Computed values

According to DFT (r2SCAN), TiTaCo2Si2 (P21/m) (remark: doubtful: it includes the strain energy of another functional's geometry) has a ΔHf of -0.72 eV atom⁻¹. At the DFT-PBEsol level, WC-type NbN (+1.5% biaxial strain parallel to (0001)) shows an atomic volume of 10.9 Å³/atom. In experiments on unstrained NbN (P-6m2), the volume is 10.44 Å³/atom (diffraction). At the DFT-PBE level, PbSnSi6 (R3m) shows an elastic stiffness constant C44 of 37.00 GPa, a Poisson's ratio νH in the Hill approximation of 0.239, a vL (polycrystal) of 5.341 km s⁻¹, a vt (polycrystal) of 3.126 km s⁻¹ and a θD from the mean sound velocity of 356.2 K. At the DFT (LDA) level, SnZnSSe (Pmc21) shows a theoretical bandgap of 0.00 eV. According to vdW-DF-cx, a sheet of Tl4O3 (-2% biaxial strain in its plane) has a conduction band minimum below the vacuum level of 3.35 eV. According to DFT (r2SCAN), CoPtOSe (R3m) (uniaxial [1-100] strain of +2.25%, laterally clamped) (remark: doubtful) has a D(E) averaged from about 0.2 eV below to about 0.2 eV above EF of 0.292 states/eV per atom. At the PBE+U level, V4SrCs2O12 (P4/mmm) (remark: doubtful) shows an electron effective mass m* of 2.63 m_0. According to MACE-MPA-0 (machine-learned potential), Sr3O2S (P-3m1) has a ΔHf of -2.52 eV atom⁻¹. According to DFT (LDA), Hg2PBr (R3m) (-1.5% biaxial strain parallel to (0001)) has an atomic volume of 27.2 Å³/atom. According to DFT-PBEsol, WFe (Cmmm) has a longest W bond length in the first coordination shell of 3.129 Å. According to SCAN, TiNbSr2O6 (I4/m) has a D(E) averaged from about 0.2 eV below to about 0.2 eV above EF of 0.216 states/eV per atom. At the rev-vdW-DF2 level, α-MnS (Fm-3m) (+2.4% biaxial strain in the (001) plane) (remark: not the ground state) shows a magnetic moment of 2.19 μB/atom. At the HSE06@PBE level, moschelite (HgI) (I4/mmm) shows a theoretical bandgap of 2.20 eV. When it is measured, the band gap is 2.37 eV (at 300 K, by optical absorption, on a single crystal). At the DFT (r2SCAN) level, Ca2NH (P-3m1) (-3% uniaxial strain along [0001], other dimensions held) shows a theoretical bandgap of 1.82 eV. At the DFT-PBEsol level, Hg3PO4I (P2_13) shows a directional harmonic mean hole mass ⟨1/mh*⟩⁻¹ of 2.091 m_0. According to DFT-PBEsol, Na3As (Fm-3m) (uniaxial [110] strain of -1.5%, laterally clamped) has a theoretical bandgap of 0.25 eV. At the SCAN level, Zr3HfCN3 (P3m1) (sheared by +0.75% between the [1-100] and [0001] axes) shows a D(E) averaged from about 0.2 eV below to about 0.2 eV above EF of 0.254 states/eV per atom. At the DFT-PBE level, FeRuS4 (P2/m) (under biaxial strain of +1.5% in the (010) plane, other dimensions fixed) shows a theoretical bandgap of 0.73 eV. According to DFT-PBEsol, CoNiGe2Si2 (R-3m) (+1.12% shear strain between [1-100] and [0001]) has a D(E) averaged from about 0.2 eV below to about 0.2 eV above EF of 0.206 states/eV per atom, a strain-induced change in total energy of 0.276 meV/atom and a shear component of the stress tensor of 0.594 GPa. At the PBE+D3(BJ) level, GeSi2O6 (C2) (+1% biaxial strain in the (001) plane) shows an electron effective mass m* of 0.66 m_0. At the MS2 level, NiTiGeSi (Pmn2_1) (remark: doubtful: it includes the strain energy of another functional's geometry) shows a ΔHf of -0.37 eV atom⁻¹. According to MACE-MPA-0 (machine-learned potential), AlGa2ScO6 (R3) (under uniaxial strain of +1% in the [11-20] direction) has a strain-induced change in total energy of 0.774 meV/atom and a uniaxial stress (+ tensile, − compressive) of 2.459 GPa. According to PW91, alumotantite (TaAlO4) has a theoretical bandgap of 3.40 eV. At the PET-OMat-S (machine-learned potential) level, NiSi2 (Fm-3m) (+3.6% shear strain between [001] and [110]) (remark: without LO-TO splitting) shows a highest Γ-point phonon frequency of 311 1/cm.